Calculated properties

PBEsol gives SrCu2GeS4 (I-42m, no. 121) an elastic constant C33 of 49.73 GPa, an elastic constant C44 of 22.25 GPa, a Poisson's ratio (Hill average) of 0.362, a longitudinal speed of sound in a polycrystal of 4.464 km/s, a transverse speed of sound in a polycrystal of 2.078 km/s and an elastic Debye temperature of 257.3 K.
PBEsol predicts that Nb3MoAl2C2 (niobium molybdenum aluminum carbide) (P3m1, no. 156) has an elastic constant C33 of 303.6 GPa, an elastic constant C44 of 151.2 GPa, a Poisson's ratio (Hill average) of 0.231, a longitudinal speed of sound in a polycrystal of 7.226 km/s, a transverse speed of sound in a polycrystal of 4.274 km/s and an elastic Debye temperature of 584.9 K.
r2SCAN gives Ca2MgAuN (calcium magnesium gold nitride) (P4/mmm, no. 123) (at the lattice parameters of Ca2MgZnN) an elastic constant C33 of 126.3 GPa, an elastic constant C44 of 30.64 GPa, a Poisson's ratio (Hill average) of 0.263, a longitudinal speed of sound in a polycrystal of 4.497 km/s, a transverse speed of sound in a polycrystal of 2.549 km/s and an elastic Debye temperature of 308.8 K.
r2SCAN predicts that Pt5AgSi (P4/mmm) has an elastic constant C33 of 282.7 GPa, an elastic constant C44 of 59.90 GPa, a Poisson's ratio (Hill average) of 0.367, a longitudinal speed of sound in a polycrystal of 4.229 km/s, a transverse speed of sound in a polycrystal of 1.936 km/s and an elastic Debye temperature of 259.8 K.
PBEsol predicts that intermetallic Ca3YPt4 (I4/mmm, no. 139) has an elastic constant C33 of 127.5 GPa, an elastic constant C44 of 40.65 GPa, a Poisson's ratio (Hill average) of 0.309, a longitudinal speed of sound in a polycrystal of 3.694 km/s, a transverse speed of sound in a polycrystal of 1.943 km/s and an elastic Debye temperature of 237.1 K.
HSE06 predicts that intermetallic Sc2OsNi (P4/mmm, no. 123) has an elastic constant C33 of 236.7 GPa, an elastic constant C44 of 57.86 GPa, a Poisson's ratio (Hill average) of 0.277, a longitudinal speed of sound in a polycrystal of 5.170 km/s, a transverse speed of sound in a polycrystal of 2.872 km/s and an elastic Debye temperature of 377.0 K.
r2SCAN gives Mg3CrO6 (magnesium chromium oxide) (R3, no. 146) (at the lattice parameters of Mg3MoO6) an elastic constant C33 of 153.5 GPa, an elastic constant C44 of 19.35 GPa, a Poisson's ratio (Hill average) of 0.278, a longitudinal speed of sound in a polycrystal of 6.052 km/s, a transverse speed of sound in a polycrystal of 3.354 km/s and an elastic Debye temperature of 509.2 K.
LDA gives CaTaNO2 (P4/mmm, no. 123) an elastic constant C33 of 477.8 GPa, an elastic constant C44 of 99.71 GPa, a Poisson's ratio (Hill average) of 0.263, a longitudinal speed of sound in a polycrystal of 7.425 km/s, a transverse speed of sound in a polycrystal of 4.212 km/s and an elastic Debye temperature of 603.1 K.
PBEsol gives CdMg5Te6 (cadmium magnesium telluride) (P3m1, no. 156) an elastic constant C33 of 59.35 GPa, an elastic constant C44 of 10.44 GPa, a Poisson's ratio (Hill average) of 0.354, a longitudinal speed of sound in a polycrystal of 3.598 km/s, a transverse speed of sound in a polycrystal of 1.710 km/s and an elastic Debye temperature of 177.6 K.
r2SCAN predicts that Ti3AlN2 (titanium aluminum nitride) (P63/mmc, no. 194) has an elastic constant C33 of 352.7 GPa, an elastic constant C44 of 142.3 GPa, a Poisson's ratio (Hill average) of 0.214, a longitudinal speed of sound in a polycrystal of 8.982 km/s, a transverse speed of sound in a polycrystal of 5.417 km/s and an elastic Debye temperature of 782.2 K.
r2SCAN gives hexagonal La2O3 (P-3m1, no. 164) an elastic constant C33 of 133.8 GPa, an elastic constant C44 of 63.77 GPa, a Poisson's ratio (Hill average) of 0.343, a longitudinal speed of sound in a polycrystal of 5.215 km/s, a transverse speed of sound in a polycrystal of 2.547 km/s and an elastic Debye temperature of 335.1 K. In the lab, it shows a Debye temperature of 433 K.
PBEsol gives BaSrSe2O8 (P-3m1, no. 164) an elastic constant C33 of 72.15 GPa, an elastic constant C44 of 20.89 GPa, a Poisson's ratio (Hill average) of 0.353, a longitudinal speed of sound in a polycrystal of 4.242 km/s, a transverse speed of sound in a polycrystal of 2.023 km/s and an elastic Debye temperature of 256.3 K.
r2SCAN predicts that hP12-WB2 (P63/mmc, no. 194) has an elastic constant C33 of 705.3 GPa, an elastic constant C44 of 240.0 GPa, a Poisson's ratio (Hill average) of 0.218, a longitudinal speed of sound in a polycrystal of 7.216 km/s, a transverse speed of sound in a polycrystal of 4.332 km/s and an elastic Debye temperature of 682.6 K.
r2SCAN gives Lu2MoO6 (lutetium molybdenum oxide) (I-42m, no. 121) an elastic constant C33 of 228.6 GPa, an elastic constant C44 of 24.48 GPa, a Poisson's ratio (Hill average) of 0.374, a longitudinal speed of sound in a polycrystal of 5.131 km/s, a transverse speed of sound in a polycrystal of 2.298 km/s and an elastic Debye temperature of 323.6 K.
PBEsol gives CuTa2Sb3 (P-4m2) an elastic constant C33 of 266.2 GPa, an elastic constant C44 of 87.14 GPa, a Poisson's ratio (Hill average) of 0.256, a longitudinal speed of sound in a polycrystal of 4.702 km/s, a transverse speed of sound in a polycrystal of 2.692 km/s and an elastic Debye temperature of 332.2 K.
HISS gives Pt5PbGe (platinum lead germanide) (P4/mmm, no. 123) an elastic constant C33 of 294.5 GPa, an elastic constant C44 of 70.69 GPa, a Poisson's ratio (Hill average) of 0.343, a longitudinal speed of sound in a polycrystal of 4.124 km/s, a transverse speed of sound in a polycrystal of 2.014 km/s and an elastic Debye temperature of 264.4 K.
PBEsol gives SrPdGe3 (strontium palladium germanide) (I4mm, no. 107) an elastic constant C33 of 125.5 GPa, an elastic constant C44 of 38.68 GPa, a Poisson's ratio (Hill average) of 0.318, a longitudinal speed of sound in a polycrystal of 4.340 km/s, a transverse speed of sound in a polycrystal of 2.242 km/s and an elastic Debye temperature of 274.3 K. When it is measured, the Debye temperature is 268 K (polycrystal, calorimetric, low-temperature heat capacity).
PBEsol gives FeGa6Ge2 (iron gallium germanide) (P-62m, no. 189) (at the lattice parameters of FeAl6Ge2) an elastic constant C33 of 143.1 GPa, an elastic constant C44 of 40.09 GPa, a Poisson's ratio (Hill average) of 0.337, a longitudinal speed of sound in a polycrystal of 4.527 km/s, a transverse speed of sound in a polycrystal of 2.244 km/s and an elastic Debye temperature of 299.3 K.
rev-vdW-DF2 gives Si2Se3 (P-31m, no. 162) an elastic constant C33 of 40.82 GPa, an elastic constant C44 of 7.33 GPa and a Poisson's ratio (Hill average) of 0.300.
r2SCAN predicts that intermetallic Pt2Cu7 (P-31m, no. 162) has an elastic constant C33 of 294.4 GPa, an elastic constant C44 of 53.94 GPa, a Poisson's ratio (Hill average) of 0.353, a longitudinal speed of sound in a polycrystal of 4.647 km/s, a transverse speed of sound in a polycrystal of 2.214 km/s and an elastic Debye temperature of 319.2 K.
r2SCAN gives Ca7Sb3O2 (I4/mmm) (on the lattice of Ca7Bi3O2) an elastic constant C33 of 45.61 GPa, an elastic constant C44 of 33.45 GPa, a Poisson's ratio (Hill average) of 0.237, a longitudinal speed of sound in a polycrystal of 4.676 km/s, a transverse speed of sound in a polycrystal of 2.744 km/s and an elastic Debye temperature of 309.0 K.
r2SCAN predicts that Hf6Sn2As (hafnium tin arsenide) (P-62m, no. 189) has an elastic constant C33 of 162.7 GPa, an elastic constant C44 of 80.49 GPa, a Poisson's ratio (Hill average) of 0.296, a longitudinal speed of sound in a polycrystal of 4.200 km/s, a transverse speed of sound in a polycrystal of 2.262 km/s and an elastic Debye temperature of 272.7 K.
PBEsol gives CaMg2Ge2 (calcium magnesium germanide) (I4/mmm, no. 139) an elastic constant C33 of 105.2 GPa, an elastic constant C44 of 11.46 GPa, a Poisson's ratio (Hill average) of 0.326, a longitudinal speed of sound in a polycrystal of 4.731 km/s, a transverse speed of sound in a polycrystal of 2.406 km/s and an elastic Debye temperature of 286.6 K.
PBEsol gives Sc5Bi4S (scandium bismuth sulfide) (I4/mmm, no. 139) (at the lattice parameters of Sc5Sb4S) an elastic constant C33 of 208.8 GPa, an elastic constant C44 of 24.78 GPa, a Poisson's ratio (Hill average) of 0.297, a longitudinal speed of sound in a polycrystal of 4.224 km/s, a transverse speed of sound in a polycrystal of 2.270 km/s and an elastic Debye temperature of 265.2 K.